Ba2ZrHfO6 [Fm-3m] (at the lattice parameters of Ba2ZrTiO6) was studied in PBEsol, where its shear modulus (Hill average) equals 121.3 GPa, its Young's modulus (Hill average) equals 307.9 GPa, its elastic constant C11 equals 441.9 GPa, its elastic constant C12 equals 112.4 GPa and its elastic constant C44 equals 98.68 GPa.
Within PBE, V2TaTiC4 [P2/c] is found to have a volume of 10 Å³/atom.
Within revTPSS, LaScO3 [P3m1] (remark: doubtful: it includes the strain energy of another functional's geometry) is found to have a formation energy of -3.4 eV/atom.
A sheet of GeSSe (on the lattice of PtSSe) was studied in LDA (remark: doubtful), where its electron affinity equals 6.3 eV.
Within PET-OMat-S (machine-learned potential), Mn3Zn2In [P4/mmm] is found to have an elastic constant C44 of 76.65 GPa.
Ba3ZrHf2O9 [P4/mmm] (+1% (001) biaxial strain, out-of-plane dimension fixed) was studied in HSE06@PBE, where its calculated smallest direct gap equals 5.356 eV.
Within PBE, CdZn4Se5 [I-4m2] (+2.4% biaxial strain in the (001) plane) is found to have a mean electron effective mass of 0.08 m_e.
Within PBEsol, SiO2 [C2] (+1.2% shear, axes [100] and [010]) is found to have a mean distance to the nearest neighbour of 1.622 Å, a shortest distance from O to its first shell of neighbours of 1.611 Å and a longest distance from O to its first shell of neighbours of 1.645 Å.
Within PBEsol, In4PSb3 [Cm] is found to have a mean distance from the In site to its 4 nearest neighbours of 2.756 Å.
MgZnO2 [P-4m2] (-1.2% equibiaxial strain in (001)) was studied in PBEsol, where its mean electron effective mass equals 0.26 m_e.
Within LDA, MnTe [P63/mmc] (+1.2% equibiaxial strain in (0001)) is found to have a net magnetic moment of 0.9 μB/atom.
SnO2 [P42/nmc] (at the lattice parameters of ZrO2) was studied in PBEsol (remark: without LO-TO splitting), where its highest zone-center phonon frequency equals 691 cm-1. In the lab, unstrained SnO2 (rutile, P42/mnm) shows a highest zone-centre phonon of 776 cm⁻¹ (single crystal, B2g, Raman).
wurtzite BN (+2% axial strain along [1-100] at fixed cross-section) was studied in GFN1-xTB (tight binding), where its energy relative to the unstrained cell equals 6.439 meV/atom and its uniaxial stress, positive in tension equals 17.16 GPa.
TaNb3C4 [Pmmm] (uniaxial strain ε = +3% along [001]) was studied in PBEsol, where its density of states within about 0.2 eV of the Fermi level equals 0.341 states/eV per atom, its energy relative to the unstrained cell equals 13.34 meV/atom and its uniaxial stress, positive in tension equals 13.24 GPa.
Within Stillinger-Weber (force field), Hg2SSe [P3m1] is found to have a volume of 27 Å³/atom.
Within PBEsol, WCo [P-6m2] (at the lattice parameters of WRu) is found to have a net magnetic moment of 0.3 μB/atom.
Within CHGNet 0.3.0 (machine-learned potential), greenockite (CdS) (+2.25% shear, axes [0001] and [1-100]) (remark: without LO-TO splitting) is found to have a highest zone-center phonon frequency of 264 cm-1. Experimentally, CdS (F-43m) has a highest zone-centre phonon of 246 cm⁻¹ (film, 4.1 nm, 100 K, in situ resonant Raman).
Within PBE, h-MgO [P63/mmc] is found to have a density of 2.940 g/cm³, a mean distance to the nearest neighbour of 2.033 Å, a lattice constant a of 3.522 Å, a lattice constant c of 4.237 Å and a shortest distance from Mg to another atom of 2.033 Å. As measured, MgO (periclase, Fm-3m) has a density of 3.6 g/cm³ (298 K).
PbCNi3 [Pm-3m] was studied in r2SCAN, where its volume equals 12 Å³/atom.
Within PBE, Ba3Ca [Fm-3m] is found to have a formation energy of 0.0 eV/atom.
Within PBE, fluorite-type Al2Cu (+0.5% equibiaxial strain in (111)) is found to have a density of states within about 0.2 eV of the Fermi level of 0.288 states/eV per atom, a mean Fermi velocity of 11.29 10⁵ m/s, an energy relative to the unstrained cell of 0.482 meV/atom and a mean in-plane stress, positive in tension of 0.983 GPa.
Within PET-MAD-S 1.6 (machine-learned potential), ZrWS2 [Pmm2] (uniaxial strain ε = -2% along [010]) is found to have a volume of 16 Å³/atom.
ScGaN2 [R-3m] was studied in HSE03, where its calculated smallest direct gap equals 3.732 eV.
Within PET-OMat-S (machine-learned potential), Cr3P [I-42m] is found to have a lowest optical phonon at the zone centre (negative if imaginary) of -60.13 cm⁻¹.